Calculated properties

With optB88-vdW, we obtain for Pt₃MnO₈ [R-3m] (remark: not the ground state; doubtful) a mean electron mass of 1.30 electron masses.
Calculations on substitutional Ag on the Cu site (AgCu) in kapellasite (H₆Cu₃ZnO₆Cl₂) (1 in 6) with HISS yield a calculated gap between filled and empty levels of 3.110 eV, a net spin moment of the cell of 6 μB and a largest spin moment on one atom of 0.798 μB.
Calculations on CaPb2SnTe4 [P4/mmm] with HSE06 yield a calculated band gap of 1.2 eV.
With AM05, we obtain for NiPdSi2 [P4mm] a volume of 13 Å³ per atom.
With vdW-DF3-opt1, we obtain for Heusler InNi₂Sc a density of states within about 0.4 eV of the Fermi level of 0.663 states/eV per atom.
With rev-vdW-DF2, we obtain for TlBeSbCl₆ [P3] an energy of formation of -1.2 eV per atom.
Calculations on AgPd₆Fe₂ [C2/m] with EAM (force field) yield a shear modulus (Hill average) of 47.47 GPa, a Young's modulus (Hill average) of 130.9 GPa, a Poisson's ratio (Hill average) of 0.379, a longitudinal speed of sound in a polycrystal of 4.679 km/s, a transverse speed of sound in a polycrystal of 2.069 km/s and an elastic Debye temperature of 286.6 K.
With MACE-MPA-0 (machine-learned potential), we obtain for Co₂RuTa (100) [I4/mmm] (3.7 Å film) a surface energy of 2.4 J/m².
Calculations on Ga₅CuPd₆ (001) [P2/m] (18.4 Å film) with PBEsol yield a calculated band gap of 0.0 eV.
With PBEsol, we obtain for substitutional Fe on the Zn site (FeZn) in ZnGaInO₄ [R3m] (1 in 4) (remark: doubtful: the moment doesn't fit the electron count, so bands are partly filled on this k-mesh) a calculated widest gap near the Fermi level of 0.274 eV and a calculated gap between filled and empty levels of 0.000 eV. In experiments on undoped ZnGaInO4 (R-3m), the band gap is 3.27 eV (powder, optical gap).
Calculations on SnLaMg [P31m] with r2SCAN yield a lattice constant a of 7.966 Å and a lattice constant c of 4.674 Å.
Calculations on CuI₂Br (001) [P2₁/m] (10.3 Å film) with v2-sregTM yield a work function of 5.5 eV.